Calculated properties

With DFT (PBE), we obtain for trigonal TiSTe (P3m1) a density of electronic states g(E) within roughly 0.4 eV on either side of the Fermi level of 0.446 states/eV per atom.
With r2SCAN meta-GGA, we obtain for ScFe3Pt3P4 (Amm2) (spins ferromagnetic) a density of electronic states g(E) within roughly 0.4 eV on either side of the Fermi level of 0.399 states/eV per atom, a spin polarization P close to the Fermi level of 7.30 % and a maximum local spin moment of 1.351 μB.
Calculations on hexagonal Cu$_{2}$InAlO$_{5}$ (P6$_{3}$/mmc) with DFT (PBEsol) yield a density of electronic states g(E) within roughly 0.4 eV on either side of the Fermi level of 0.564 states/eV per atom, a spin polarization P close to the Fermi level of -40.82 % and a maximum local spin moment of 0.572 μB.
With DFT (PBE), we obtain for trigonal VMoN$_{2}$ (P$\bar{3}$m1) a density of electronic states g(E) within roughly 0.4 eV on either side of the Fermi level of 0.456 states/eV per atom.
With DFT (PBEsol), we obtain for rhombohedral TaNb$_{5}$P$_{6}$ (R32) (at 3 GPa) a density of electronic states g(E) within roughly 0.4 eV on either side of the Fermi level of 0.281 states/eV per atom.
Calculations on hexagonal TaNb$_{5}$As$_{6}$ (P$\bar{6}$m2) with LAK yield a density of electronic states g(E) within roughly 0.4 eV on either side of the Fermi level of 0.217 states/eV per atom.
With DFT (PBEsol), we obtain for cubic Ta$_{4}$GaTe$_{4}$Se$_{4}$ (F$\bar{4}$3m) (remark: doubtful: the average over energy may be far from the value at the Fermi level itself, and can even change the other way) a density of electronic states g(E) within roughly 0.4 eV on either side of the Fermi level of 0.585 states/eV per atom.
Calculations on HfZrTa3NbC6 (Cm) (+1.5% uniaxial strain along [001]) with r2SCAN+rVV10 yield a density of electronic states g(E) within roughly 0.4 eV on either side of the Fermi level of 0.288 states/eV per atom.
With DFT-LDA, we obtain for orthorhombic Nb$_{3}$CN$_{2}$ (Pmmn) ((001) in-plane biaxial strain of -2%) a density of electronic states g(E) within roughly 0.4 eV on either side of the Fermi level of 0.453 states/eV per atom.
Calculations on La2Ag3Cu3Al4 (Amm2) (+0.8% uniaxial strain along [010]) with r2SCAN meta-GGA yield a density of electronic states g(E) within roughly 0.4 eV on either side of the Fermi level of 0.423 states/eV per atom, a strain energy per atom of 0.461 meV per atom and a σ$_{uniaxial}$ (tensile > 0) of 0.864 GPa.
Calculations on tetragonal ThFe$_{4}$Al$_{8}$ (I4/mmm) (uniaxial strain ∥ [110]: +1.5%, transverse dimensions constant) with DFT (PBEsol) yield a density of electronic states g(E) within roughly 0.4 eV on either side of the Fermi level of 0.585 states/eV per atom, a spin polarization P close to the Fermi level of -29.20 %, a maximum local spin moment of 1.424 μB, a strain energy per atom of 2.584 meV per atom and a σ$_{uniaxial}$ (tensile > 0) of 3.668 GPa. When unstrained ThFe4Al8 (I4/mmm) is measured, the ordered moment is 1 μB (powder, for Fe, 1.5 K, neutron diffraction).
Calculations on orthorhombic Nb$_{3}$ZrO$_{8}$ (Cmmm) ((010) in-plane biaxial strain of +3.6%) with PW91 (remark: doubtful: the average over energy may be far from the value at the Fermi level itself, and can even change the other way) yield a density of electronic states g(E) within roughly 0.4 eV on either side of the Fermi level of 0.822 states/eV per atom.
Calculations on monoclinic VNbSe$_{4}$ (P2$_{1}$/c) (ISPIN = 1) with DFT (PBEsol) yield a density of electronic states g(E) within roughly 0.4 eV on either side of the Fermi level of 0.795 states/eV per atom and an energy relative to the ferromagnetically initialized configuration of 78.72 meV per V atom.
With DFT (PBEsol), we obtain for tetragonal CuFe$_{2}$Co$_{2}$Ni$_{7}$ (P$\bar{4}$m2) (applied [110]–[001] shear of +3.38%) a density of electronic states g(E) within roughly 0.4 eV on either side of the Fermi level of 0.993 states/eV per atom, a spin polarization P close to the Fermi level of -55.16 %, a maximum local spin moment of 2.632 μB, a strain energy per atom of 5.805 meV per atom and a shearing stress of 5.196 GPa.
Calculations on trigonal Nb$_{2}$CN (P$\bar{3}$m1) (P$\bar{3}$m1-ordered, unlike-pair fraction 8%) with DFT (PBEsol) yield a density of electronic states g(E) within roughly 0.4 eV on either side of the Fermi level of 0.390 states/eV per atom.
Calculations on trigonal HfTa$_{5}$N$_{6}$ (P$\bar{3}$1m) with DFT (PBE) yield a density of electronic states g(E) within roughly 0.4 eV on either side of the Fermi level of 0.299 states/eV per atom.
With DFT (PBE), we obtain for trigonal TiReS$_{2}$Se$_{2}$ (P3m1) (remark: doubtful) a density of electronic states g(E) within roughly 0.4 eV on either side of the Fermi level of 0.554 states/eV per atom and a spin polarization P close to the Fermi level of 15.35 %.
Calculations on trigonal FeCo$_{3}$Pd$_{2}$ (P3m1) with DFT (PBEsol) (remark: doubtful) yield a density of electronic states g(E) within roughly 0.4 eV on either side of the Fermi level of 1.057 states/eV per atom and a spin polarization P close to the Fermi level of -46.08 %.
With DFT (PBE), we obtain for orthorhombic TiNiSi ((100) in-plane biaxial strain of +1.5%) a density of electronic states g(E) within roughly 0.4 eV on either side of the Fermi level of 0.592 states/eV per atom, a strain energy per atom of 5.778 meV per atom and a mean in-plane stress (negative in compression) of 4.759 GPa.
With DFT (PBEsol), we obtain for rhombohedral TiNbCo$_{4}$ (R$\bar{3}$m) (applied [1$\bar{1}$00]–[0001] shear of +0.75%) a density of electronic states g(E) within roughly 0.4 eV on either side of the Fermi level of 1.415 states/eV per atom, a strain energy per atom of 0.242 meV per atom and a shearing stress of 0.852 GPa.
Calculations on monoclinic Si$_{2}$CGe (Pm) ((001) in-plane biaxial strain of -1.5%) with DFT (PBE) yield a density of electronic states g(E) within roughly 0.4 eV on either side of the Fermi level of 0.122 states/eV per atom, a strain energy per atom of 6.070 meV per atom and a mean in-plane stress (negative in compression) of -4.195 GPa.
With PBE+D3(BJ), we obtain for trigonal Ag$_{2}$ZnIn$_{2}$S$_{5}$ (P3m1) a density of electronic states g(E) within roughly 0.4 eV on either side of the Fermi level of 0.307 states/eV per atom.
Calculations on orthorhombic MnFe$_{2}$Pt$_{4}$Ni$_{5}$ (Pmm2) with DFT (PBE) yield a density of electronic states g(E) within roughly 0.4 eV on either side of the Fermi level of 0.896 states/eV per atom, a spin polarization P close to the Fermi level of -28.09 % and a maximum local spin moment of 3.334 μB.
With DFT (PBE), we obtain for orthorhombic Mo$_{2}$RuN$_{3}$ (Cmc2$_{1}$) a density of electronic states g(E) within roughly 0.4 eV on either side of the Fermi level of 0.518 states/eV per atom.
Calculations on trigonal W$_{2}$MoN$_{3}$ (P3m1) ((0001) in-plane biaxial strain of +2%) with rVV10 yield a density of electronic states g(E) within roughly 0.4 eV on either side of the Fermi level of 0.750 states/eV per atom and a mean in-plane stress (negative in compression) of 6.592 GPa.
Calculations on monoclinic VMoS$_{4}$ (P2$_{1}$/c) (at 5 GPa) with DFT (PBE) yield a density of electronic states g(E) within roughly 0.4 eV on either side of the Fermi level of 0.668 states/eV per atom, a spin polarization P close to the Fermi level of 47.02 % and a maximum local spin moment of 1.734 μB.
With DFT (PBEsol), we obtain for VAlO3 (R3c) (spins ferromagnetic) (remark: doubtful) a density of electronic states g(E) within roughly 0.4 eV on either side of the Fermi level of 0.557 states/eV per atom and a spin polarization P close to the Fermi level of 99.99 %.
Calculations on orthorhombic MnCuP (Pnma) with DFT-LDA (remark: doubtful) yield a density of electronic states g(E) within roughly 0.4 eV on either side of the Fermi level of 0.560 states/eV per atom.
With DFT (PBEsol), we obtain for RbOs$_{2}$O$_{6}$ β-pyrochlore ((001) in-plane biaxial strain of -0.75%) a density of electronic states g(E) within roughly 0.4 eV on either side of the Fermi level of 0.606 states/eV per atom, a strain energy per atom of 1.445 meV per atom and a mean in-plane stress (negative in compression) of -1.883 GPa.
With r2SCAN meta-GGA, we obtain for trigonal TaSi$_{3}$C$_{2}$Ge$_{2}$ (P3m1) a density of electronic states g(E) within roughly 0.4 eV on either side of the Fermi level of 0.354 states/eV per atom.
Calculations on tetragonal La$_{3}$Ti$_{2}$CoO$_{9}$ (P4/mmm) (at 16 GPa) with DFT-LDA yield a density of electronic states g(E) within roughly 0.4 eV on either side of the Fermi level of 0.288 states/eV per atom, a spin polarization P close to the Fermi level of -3.40 % and a maximum local spin moment of 0.312 μB.
Calculations on orthorhombic Ti$_{3}$VO$_{8}$ (C222) (uniaxial strain ∥ [100]: -3%, transverse dimensions constant) with DFT (PBEsol) (remark: doubtful) yield a density of electronic states g(E) within roughly 0.4 eV on either side of the Fermi level of 0.277 states/eV per atom and a spin polarization P close to the Fermi level of 84.70 %.